DFT results

| Crystal | Symmetry | Case | observed | Functional | Computed E_g [eV] |
|---|---|---|---|---|---|
| AgCu2I2Br2 | No. 35 | - | - | HSE06 | 0.00 |
| Sc2S3 (discandium trisulfide) | No. 164 | free-standing 2D crystal, 1L | bulk Sc2S3 (Fddd): band gap 2.53 eV (powder, diffuse reflection spectroscopy) | r²SCAN+D3(BJ) | 2.36 |